At the r²SCANh level, Pb2Si3O8 (C2/m, no. 12) shows a calculated energy band gap of 4.37 eV.
At the WC level, MgCoSn (P4/nmm, no. 129) (remark: doubtful: it includes the strain energy of another functional's geometry) shows a formation enthalpy of -0.16 eV per atom.
At the PET-OMat-S (machine-learned potential) level, MnIr2Ge (Fm-3m, no. 225) (constrained to the ZnIr2Ge lattice) shows a stiffness matrix element C11 of 143.9 GPa, a stiffness matrix element C12 of 228.8 GPa and a stiffness matrix element C44 of 73.96 GPa.
According to GGA-PBEsol, LiC2S2 (C2/m, no. 12) (remark: doubtful) has a cell angle beta (conventional cell) of 99.30 degrees.
According to TM, RuSi (Fm-3m) (remark: doubtful) has a mean Fermi speed of 3.606 10⁵ m/s.
At the WC level, Ti2InN (P63/mmc) (-2.4% uniaxial strain along [1-100]) shows an electronic DOS in a window of about ±0.2 eV centered on the Fermi energy of 0.496 states/eV per atom.
At the r²SCAN level, RuCoSi4 (R-3m, no. 166) (under 15 GPa pressure) shows a volumetric change of -6.490 %.
According to r²SCAN, FeSi (P21/c) (+1.6% uniaxial strain along [100], other dimensions held) has an electronic DOS in a window of about ±0.2 eV centered on the Fermi energy of 0.523 states/eV per atom, a spin polarisation in the vicinity of the Fermi level of -82.33 %, a maximum atom-resolved spin moment of 1.130 Bohr magnetons, an E(ε) − E(0) of 3.812 meV/atom and a tension-positive uniaxial stress of 6.921 GPa.
According to PET-MAD-S 1.6 (machine-learned potential), TiTaRu3Al3 (Pmm2, no. 25) (remark: without LO-TO splitting) has an ω_max(Γ) of 410 1/cm.
At the r²SCAN level, ZnAs2 (zinc diarsenide) (Pna2_1, no. 33) shows a volume per atom of 23.3 Å3/atom. Measurements on ZnAs2 (P21/c) find a volume of 23.29 Å³/atom (diffraction).
According to r²SCAN, CsAgAu2Se2 (C2/m, no. 12) ((001) biaxial strain, ε = +0.8%) has an electron band mass of 0.37 m₀.
According to PET-OMAD-S+D3(BJ) (machine-learned potential), CB4Cl6O (R3m, no. 160) (under +4.5% shear between [0001] and [11-20]) has an E(ε) − E(0) of 0.255 meV/atom and a shear component of the stress tensor of 0.101 GPa.
According to r²SCAN, W3GaC2 (P6_3/mmc, no. 194) (under 8 GPa pressure) has a lattice parameter along the a axis of 3.038 angstrom, a unit-cell edge length c of 18.09 angstrom, a crystal density of 14.83 g/cm^3, a ⟨d_NN⟩ of 2.215 angstrom, a shortest C–neighbor distance in the first coordination shell of 2.097 angstrom and a maximum distance from C to its first-shell neighbors of 2.174 angstrom.
According to PET-OMat-S (machine-learned potential), HfRhIn5 (P4/mmm) has a formation enthalpy of -0.20 eV per atom.
According to WC, SrLiAs (P6_3/mmc, no. 194) has a stiffness matrix element C33 of 64.84 GPa, a stiffness matrix element C44 of 38.76 GPa, a ν_VRH of 0.171, a longitudinal sound velocity v_l (polycrystalline) of 4.805 km s⁻¹, an aggregate shear-wave velocity V_S of 3.028 km s⁻¹ and a Debye temperature from elastic constants of 347.3 K.
According to r²SCAN, TiV3Mn8 (P-4m2, no. 115) has an electronic DOS in a window of about ±0.4 eV centered on the Fermi energy of 1.392 states/eV per atom.